Task: estimate the PBE+D3(BJ) result for orthorhombic SiSe2 (Ibam).
Answer: minimum optical phonon frequency ω_min at the Γ point (imaginary modes negative) 55.97 cm^-1

Q: What does r2SCAN meta-GGA give for ZrSiO4 (P2) (on the lattice of TiSiO4)?
A: The electron effective mass is 0.88 mₑ.

Task: estimate the DFT (PBEsol) result for a 2D sheet of InSbSTe₂.
Answer: formation energy -0.2 eV per atom

Task: estimate the r2SCAN meta-GGA result for WTiC (Pna2₁) (in the unit cell of WMoC).
Answer: mean nearest-neighbour (NN) spacing 2.101 Å and mean bond length between the Ti site and its 3 nearest neighbours 2.120 Å

Task: estimate the HSEsol result for ordered Ga₀.₇₅Al₀.₂₅As (R3m).
Answer: theoretical energy band gap 1.5 eV
Measurements on Ga0.75Al0.25As (alloy, F-43m) find a band gap of 1.81 eV (film, 300 K, direct, reflectivity).

Task: estimate the r2SCAN meta-GGA result for CrMnO₄ (Cmmm) (under 10 GPa pressure).
Answer: net spin moment 0.2 μ_B/atom
When Mn0.5Cr0.5O2 (alloy, orthorhombically distorted rutile, CaCl2 type, Pnnm) at ambient pressure is measured, the saturation moment per atom is 0.107 μB.

Q: What does LDA (VWN) give for Ga3Al (P-6m2) (remark: doubtful)?
A: The DOS within ~0.2 eV of EF is 0.410 states/eV per atom and the ⟨vF⟩ is 12.81 10⁵ m/s.

Task: estimate the EAM (force field) result for Ni₃Cu₃Al₂ (P4̄m2).
Answer: cell volume per atom 13 Å3/atom

Task: estimate the r²SCAN+D3(BJ) result for B₂NP (Cmm2).
Answer: unit cell dimension a 2.822 Å, lattice parameter b 7.262 Å, c 5.021 Å, density 2.150 g/cm³ and mean nearest-neighbour (NN) spacing 1.557 Å

Task: estimate the rVV10 result for WVSTe3 (P3m1).
Answer: net spin moment 0.2 μ_B/atom

Q: What does PBE+D3(BJ) give for Al₂PCl₂Br (P2/m) (strained +4.5% in shear between [001] and [010]) (remark: doubtful: the cell may not be fully relaxed)?
A: The static k value is 6.

Q: What does r2SCAN meta-GGA give for VW₄C₅ (P6̄m2) (remark: doubtful: it includes the strain energy of another functional's geometry)?
A: The formation energy is -0.2 eV per atom.

Task: estimate the DFT (PBEsol) result for Cs₂Cu₂TiSe₄ (P4₂/mcm) (-2% biaxial strain parallel to (001)).
Answer: unit cell dimension a 5.668 Å, c 14.47 Å, density 5.406 g/cm³, mean nearest-neighbour (NN) spacing 2.674 Å, shortest center-to-vertex distance in the Cs coordination polyhedron 3.614 Å and distance from Cs to its farthest first-shell neighbor 4.156 Å
Experimentally, unstrained Cs2Cu2TiSe4 (P42/mcm) has a = 5.852 Å (153 K, X-ray diffraction).

Q: What does DFT (PBEsol) give for CoNiSn2 (Pmma)?
A: The DOS within ~0.2 eV of EF is 0.797 states/eV per atom, the spin polarization around the Fermi energy is -32.68 % and the highest spin moment of any atom is 0.474 Bohr magnetons.

Task: estimate the vdW-DF-cx result for bcc thallium metal.
Answer: νH 0.407, longitudinal acoustic velocity (polycrystalline average) 1.959 km s⁻¹, transverse sound velocity vt of the polycrystalline aggregate 0.776 km s⁻¹ and θD from the mean sound velocity 85.62 K
In experiments on Tl (P63/mmc), the Poisson's ratio is 0.45 (polycrystal, 295 K), the transverse speed of sound is 480 m/s and the Debye temperature is 78.5 K (calorimetric, low-temperature limit). In experiments on Tl (hcp, P63/mmc), the longitudinal speed of sound is 1630 m/s.

Q: What does DFT-LDA give for rutile hafnia (remark: doubtful: it includes the strain energy of another functional's geometry)?
A: The formation energy is -3.9 eV per atom.
As measured, HfO2 (phase not stated) has a formation enthalpy of -271.1 kcal/mol (298 K).

Q: What does r2SCAN meta-GGA give for Sr₂TiVO₆ (P4/mmm) (strained +0.75% in shear between [100] and [001])?
A: The mean nearest-neighbour (NN) spacing is 2.093 Å, the shortest center-to-vertex distance in the Sr coordination polyhedron is 2.730 Å and the distance from Sr to its farthest first-shell neighbor is 2.763 Å.

Q: What does DFT-LDA give for Bh CoPt (under 8 GPa pressure)?
A: The cell volume per atom is 12 Å3/atom.
Experimentally, CoPt (P4/mmm) at ambient pressure has a volume of 13.34 Å³/atom (diffraction).

Q: What does TPSS give for Zr3CN2 (C2/m) (C2/m order with 50% unlike pairs) (remark: doubtful: it includes the strain energy of another functional's geometry)?
A: The formation energy is -1.6 eV per atom.

Q: What does DFT (PBEsol) give for vesignieite (BaH₂Cu₃V₂O₁₀) (C2/m) (-1% biaxial strain parallel to (010))?
A: The DOS within ~0.4 eV of EF is 0.371 states/eV per atom, the energy difference ΔE with respect to the unstrained lattice is 1.168 meV atom⁻¹ and the mean biaxial stress (tension positive) is -1.530 GPa.

Task: estimate the DFT (PBE) result for ZrIr2 (Fd-3m).
Answer: DOS within ~0.2 eV of EF 0.957 states/eV per atom

Q: What does PBE+U give for GdRu2Fe2Ge2 (Pnnm)?
A: The cell volume per atom is 16 Å3/atom.

Q: What does DFT (PBEsol) give for Sr₂TiSnO₆ (I4/m) (remark: without LO-TO splitting)?
A: The maximum zone-center phonon frequency (no LO-TO splitting) is 785 cm^-1.

Q: What does PBE+D3(BJ) give for β-indium monoselenide (-4.5% biaxial strain parallel to (0001), zero out-of-plane strain)?
A: The mean nearest-neighbour (NN) spacing is 2.617 Å, the shortest center-to-vertex distance in the In coordination polyhedron is 2.617 Å and the distance from In to its farthest first-shell neighbor is 2.763 Å.